Crystal	Space group	System	Method	Remark	Result	experiment
AlBAs2	R3m	(0001)-plane biaxial strain: -1.5%	GGA-PBEsol	-	isotropic shear modulus μ (Hill approximation) 62.15 GPa; aggregate Young's modulus Y (VRH) 154.2 GPa; elastic tensor component C11 183.3 GPa; elastic tensor component C12 49.92 GPa; elastic tensor component C13 47.80 GPa; elastic tensor component C33 241.3 GPa	-
boron nitride (BN)	P-6m2	-	rev-vdW-DF2	-	isotropic shear modulus μ (Hill approximation) 95.01 GPa; aggregate Young's modulus Y (VRH) 231.9 GPa; energy relative to zinc blende 2.55 meV per atom; ν (Hill average) 0.221	BN (F-43m): Poisson's ratio = 0.12 (single crystal, dense-aggregate value from single-crystal elastic constants); BN (h-BN, P63/mmc): Young's modulus = 84 GPa (ceramic, 298 K); BN (zincblende, F-43m): shear modulus = 399 GPa (single crystal, Brillouin scattering)
Cs2PdC2	P-3m1	-	PET-OMAD-S (machine-learned potential)	-	isotropic shear modulus μ (Hill approximation) 11.58 GPa; aggregate Young's modulus Y (VRH) 31.00 GPa; highest phonon frequency at q = 0 for the cell used in the calculation 1821 cm^-1; ν (Hill average) 0.338	-
palladium (Pd)	-	pressurized to 2 GPa	PET-OMAD-S (machine-learned potential)	-	isotropic shear modulus μ (Hill approximation) 35.32 GPa; aggregate Young's modulus Y (VRH) 100.5 GPa; elastic tensor component C11 230.6 GPa; elastic tensor component C12 206.6 GPa; elastic tensor component C44 69.86 GPa; ν (Hill average) 0.422	Pd (Fm-3m) at ambient pressure: shear modulus = 44.1 GPa (polycrystal, 293 K), Young's modulus = 113 GPa (polycrystal, 291 K, cast, static or longitudinal vibrations), C11 = 227.1 GPa (single crystal, 300 K), C12 = 173.5 GPa (single crystal), C44 = 71.2 GPa (0 K, low-temperature limit); Pd (fcc, Fm-3m) at ambient pressure: Poisson's ratio = 0.394
diamond cubic Si	Fd-3m	at 2 GPa	GGA-PBEsol	-	isotropic shear modulus μ (Hill approximation) 62.16 GPa; aggregate Young's modulus Y (VRH) 155.0 GPa; elastic tensor component C11 165.1 GPa; elastic tensor component C12 70.81 GPa; elastic tensor component C44 74.81 GPa	Si (Fd-3m) at ambient pressure: shear modulus = 64.1 GPa, Young's modulus = 160 GPa (roughly), C44 = 80 GPa (single crystal, 300 K); Si (cubic, Fd-3m) at ambient pressure: C11 = 166 GPa (single crystal, 298 K), C12 = 64 GPa (single crystal, 298 K)
cubic strontium difluoride	-	-	PET-OMAD-S (machine-learned potential)	-	isotropic shear modulus μ (Hill approximation) 35.47 GPa; aggregate Young's modulus Y (VRH) 91.75 GPa; elastic tensor component C11 127.7 GPa; elastic tensor component C12 47.17 GPa; elastic tensor component C44 32.60 GPa; ν (Hill average) 0.293	shear modulus = 34.5 GPa, Young's modulus = 89 GPa, C11 = 124 GPa (cubic, single crystal, 298 K), C12 = 45 GPa (cubic, single crystal, 298 K), C44 = 31.3 GPa (CaF2 type, single crystal, 298 K), Poisson's ratio = 0.29 (cubic, 293 K, polycrystal average from single-crystal data)
ZnAg2Mg	Fm-3m	-	PET-OMAD-S (machine-learned potential)	-	isotropic shear modulus μ (Hill approximation) 24.98 GPa; aggregate Young's modulus Y (VRH) 68.31 GPa; elastic tensor component C11 94.32 GPa; elastic tensor component C12 81.58 GPa; elastic tensor component C44 56.32 GPa; ν (Hill average) 0.367	-
FeTi2	I4/mcm	-	PET-OMAD-S (machine-learned potential)	-	isotropic shear modulus μ (Hill approximation) 25.23 GPa; aggregate Young's modulus Y (VRH) 71.34 GPa; elastic tensor component C11 178.4 GPa; elastic tensor component C12 141.9 GPa; elastic tensor component C13 92.13 GPa; elastic tensor component C33 232.2 GPa	-
zinc-blende BeS	F-43m	+1.5% uniaxial strain along [111]	GGA-PBEsol	-	isotropic shear modulus μ (Hill approximation) 65.45 GPa; aggregate Young's modulus Y (VRH) 159.3 GPa; strain energy 1.732 meV per atom; σ (uniaxial, tension positive) 2.839 GPa; ν (Hill average) 0.217	-
wurtzite zinc(II) sulfide	-	+0.8% [0001] uniaxial strain	GGA-PBEsol	-	isotropic shear modulus μ (Hill approximation) 34.05 GPa; aggregate Young's modulus Y (VRH) 89.15 GPa; elastic tensor component C11 126.1 GPa; elastic tensor component C12 59.38 GPa; elastic tensor component C13 45.09 GPa	unstrained ZnS (P63mc): shear modulus = 33.3 GPa (single crystal), Young's modulus = 87.3 GPa (single crystal), C11 = 131.2 GPa, C12 = 66.3 GPa, C13 = 50.9 GPa
GaAlHgS4	I-4	-	PET-OMAD-S (machine-learned potential)	-	isotropic shear modulus μ (Hill approximation) 23.33 GPa; aggregate Young's modulus Y (VRH) 58.55 GPa; elastic tensor component C11 60.60 GPa; elastic tensor component C12 27.26 GPa; elastic tensor component C13 31.43 GPa; elastic tensor component C33 56.99 GPa	-
germanium (Ge)	-	pressurized to 3 GPa	GGA-PBEsol	-	isotropic shear modulus μ (Hill approximation) 51.10 GPa; aggregate Young's modulus Y (VRH) 126.8 GPa; elastic tensor component C11 130.5 GPa; elastic tensor component C12 57.15 GPa; elastic tensor component C44 63.80 GPa	Ge (Fd-3m) at ambient pressure: shear modulus = 54.6 GPa, C11 = 129 GPa (single crystal, 300 K); Ge (cubic, Fd-3m) at ambient pressure: C44 = 67 GPa (single crystal, 298 K, adiabatic); Ge (diamond, Fd-3m) at ambient pressure: Young's modulus = 137.1 GPa (single crystal, in the (111) plane), C12 = 48.26 GPa (single crystal, 298 K)
L12 SnPd3	Pm-3m	-	rev-vdW-DF2	-	isotropic shear modulus μ (Hill approximation) 55.70 GPa; aggregate Young's modulus Y (VRH) 148.6 GPa; elastic tensor component C11 204.7 GPa; elastic tensor component C12 120.9 GPa; elastic tensor component C44 67.35 GPa; ν (Hill average) 0.334	-
marcasite iron disulphide	-	-	GGA-PBEsol	-	isotropic shear modulus μ (Hill approximation) 139.0 GPa; aggregate Young's modulus Y (VRH) 329.1 GPa; ν (Hill average) 0.184; aggregate compressional wave velocity V_P 8.386 km s⁻¹; v_t (polycrystal) 5.219 km s⁻¹; elastic Debye temperature θ_D 728.0 K	FeS2 (Pa-3): Debye temperature = 645 K (from Debye-type fit to thermal expansion); FeS2 (pyrite, Pa-3): shear modulus = 125.7 GPa (298 K, isotropic average), Young's modulus = 299.9 GPa, Poisson's ratio = 0.15 (isotropic polycrystalline average), longitudinal speed of sound = 8.1 km/s (isotropic polycrystalline average), transverse speed of sound = 5.05 km/s
CuAl	P63/mmc	-	PET-OMat-S (machine-learned potential)	-	isotropic shear modulus μ (Hill approximation) 37.13 GPa; aggregate Young's modulus Y (VRH) 99.98 GPa; elastic tensor component C11 153.7 GPa; elastic tensor component C12 105.9 GPa; elastic tensor component C13 56.38 GPa; elastic tensor component C33 232.7 GPa	CuAl (body-centred orthorhombic): Young's modulus = 138 GPa
AgCuAl2	P-6m2	-	EAM (force field)	doubtful: it relaxed to a cell whose proportions differ from the given one's by over 8%	isotropic shear modulus μ (Hill approximation) 29.14 GPa; aggregate Young's modulus Y (VRH) 79.89 GPa; elastic tensor component C11 168.1 GPa; elastic tensor component C12 99.44 GPa; elastic tensor component C13 71.09 GPa; elastic tensor component C33 128.1 GPa	-
InCsSe2	I4/mcm	-	PET-OMAD-S (machine-learned potential)	-	isotropic shear modulus μ (Hill approximation) 11.19 GPa; aggregate Young's modulus Y (VRH) 28.17 GPa; elastic tensor component C11 34.70 GPa; elastic tensor component C12 8.21 GPa; elastic tensor component C13 6.27 GPa; elastic tensor component C33 71.57 GPa	-
GaScPAs	R3m	-	PET-OMAD-S (machine-learned potential)	-	isotropic shear modulus μ (Hill approximation) 9.34 GPa; aggregate Young's modulus Y (VRH) 26.72 GPa; elastic tensor component C11 88.74 GPa; elastic tensor component C12 45.55 GPa; elastic tensor component C13 48.75 GPa; elastic tensor component C33 122.4 GPa	-
AlBN2	P-4m2	-	GGA-PBEsol	-	isotropic shear modulus μ (Hill approximation) 178.3 GPa; aggregate Young's modulus Y (VRH) 437.7 GPa; elastic tensor component C11 562.3 GPa; elastic tensor component C12 42.99 GPa; elastic tensor component C13 172.2 GPa	-
zinc blende beryllium selenide	F-43m	-	PET-OMAD-S (machine-learned potential)	-	isotropic shear modulus μ (Hill approximation) 51.22 GPa; aggregate Young's modulus Y (VRH) 125.4 GPa; elastic tensor component C11 123.9 GPa; elastic tensor component C12 51.58 GPa; elastic tensor component C44 64.70 GPa; highest phonon frequency at q = 0 for the cell used in the calculation 601.2 cm^-1	-
rock salt tin monotelluride	-	-	GGA-PBE	-	isotropic shear modulus μ (Hill approximation) 27.73 GPa; aggregate Young's modulus Y (VRH) 68.09 GPa; elastic tensor component C11 116.9 GPa; elastic tensor component C12 4.02 GPa; elastic tensor component C44 16.49 GPa; highest phonon frequency at q = 0 for the cell used in the calculation 71.85 cm^-1	shear modulus = 20.8 GPa (isotropic average of measured elastic constants), Young's modulus = 51.2 GPa (ultrasonic pulse echo), C11 = 109.3 GPa (298 K), C12 = 2.1 GPa (298 K), C44 = 11.33 GPa (rock salt, 300 K)
scheelite-type CaMoO4	I41/a	-	PET-OMAD-S (machine-learned potential)	-	isotropic shear modulus μ (Hill approximation) 35.28 GPa; aggregate Young's modulus Y (VRH) 92.43 GPa; elastic tensor component C11 140.7 GPa; elastic tensor component C12 66.49 GPa; elastic tensor component C13 49.11 GPa; elastic tensor component C33 123.9 GPa	shear modulus = 39.84 GPa (293 K, Hill average from single-crystal elastic constants), Young's modulus = 103 GPa, C11 = 144 GPa (powellite, single crystal, 298 K), C12 = 64.8 GPa (single crystal, 293 K), C13 = 46.6 GPa (tetragonal, single crystal, 298 K), C33 = 125.86 GPa (single crystal)
CsI	Fm-3m	-	GGA-PBE	-	isotropic shear modulus μ (Hill approximation) 4.02 GPa; aggregate Young's modulus Y (VRH) 10.40 GPa; elastic tensor component C11 19.36 GPa; elastic tensor component C12 2.79 GPa; elastic tensor component C44 2.37 GPa	CsI (CsCl type, Pm-3m): shear modulus = 7.28 GPa (295 K, Hill average of measured single-crystal constants, ultrasonic pulse); CsI (Pm-3m): Young's modulus = 18 GPa
SrGaSiH	P3m1	-	GGA-PBEsol	-	isotropic shear modulus μ (Hill approximation) 45.31 GPa; aggregate Young's modulus Y (VRH) 106.9 GPa; elastic tensor component C11 154.5 GPa; elastic tensor component C12 35.96 GPa; elastic tensor component C13 24.43 GPa	-
MoTiTa	P3m1	-	PET-OMat-S (machine-learned potential)	-	isotropic shear modulus μ (Hill approximation) 49.46 GPa; aggregate Young's modulus Y (VRH) 135.5 GPa; elastic tensor component C11 231.8 GPa; elastic tensor component C12 155.7 GPa; elastic tensor component C13 136.9 GPa; elastic tensor component C33 236.0 GPa	-
TiSiC2	P3m1	-	PET-MAD-S 1.6 (machine-learned potential)	-	isotropic shear modulus μ (Hill approximation) 97.64 GPa; aggregate Young's modulus Y (VRH) 249.6 GPa; elastic tensor component C11 354.4 GPa; elastic tensor component C12 128.9 GPa; elastic tensor component C13 125.6 GPa; elastic tensor component C33 246.3 GPa	-
niobium metal (Nb)	-	pressurized to 4 GPa	PET-OMAD-S (machine-learned potential)	-	isotropic shear modulus μ (Hill approximation) 24.14 GPa; aggregate Young's modulus Y (VRH) 68.99 GPa; elastic tensor component C11 213.4 GPa; elastic tensor component C12 134.8 GPa; elastic tensor component C44 17.23 GPa; ν (Hill average) 0.429	Nb (Im-3m) at ambient pressure: C12 = 134 GPa (single crystal, 298 K, adiabatic); Nb (bcc, Im-3m) at ambient pressure: shear modulus = 37.5 GPa (polycrystal, 298 K, commercial purity), Young's modulus = 100 GPa (293 K), C11 = 246 GPa, C44 = 28.7 GPa (298 K), Poisson's ratio = 0.4 (298 K)
AlIn3P4	P-4m2	-	GGA-PBEsol	-	isotropic shear modulus μ (Hill approximation) 34.95 GPa; aggregate Young's modulus Y (VRH) 90.12 GPa; elastic tensor component C11 125.9 GPa; elastic tensor component C12 32.87 GPa; elastic tensor component C13 55.98 GPa	-
BP	P-6m2	-	rev-vdW-DF2	-	isotropic shear modulus μ (Hill approximation) 46.32 GPa; aggregate Young's modulus Y (VRH) 113.8 GPa; elastic tensor component C11 402.0 GPa; elastic tensor component C12 109.1 GPa; elastic tensor component C13 -1.17 GPa	BP (F-43m): shear modulus = 157 GPa (polycrystal, derived from nanoindentation modulus and X-ray bulk modulus), Young's modulus = 324 GPa
L12 Pd3Ti	Pm-3m	-	PET-OMAD-S (machine-learned potential)	-	isotropic shear modulus μ (Hill approximation) 96.68 GPa; aggregate Young's modulus Y (VRH) 247.7 GPa; elastic tensor component C11 285.6 GPa; elastic tensor component C12 140.2 GPa; elastic tensor component C44 117.0 GPa; ν (Hill average) 0.281	-
NaNbO3	R3c	-	GGA-PBEsol	-	isotropic shear modulus μ (Hill approximation) 52.80 GPa; aggregate Young's modulus Y (VRH) 137.8 GPa; elastic tensor component C11 213.3 GPa; elastic tensor component C12 77.41 GPa; elastic tensor component C13 69.16 GPa; elastic tensor component C33 200.1 GPa	-
niobium monophosphide (NbP)	I41md	-	PET-OMAD-S (machine-learned potential)	-	isotropic shear modulus μ (Hill approximation) 93.46 GPa; aggregate Young's modulus Y (VRH) 238.4 GPa; elastic tensor component C11 290.9 GPa; elastic tensor component C12 153.1 GPa; elastic tensor component C13 121.0 GPa; elastic tensor component C33 237.1 GPa	C11 = 350 GPa (tetragonal non-centrosymmetric, single crystal, 77 K, ultrasound pulse-echo), C33 = 280 GPa (tetragonal, 1.8 K, ultrasound pulse-echo with density)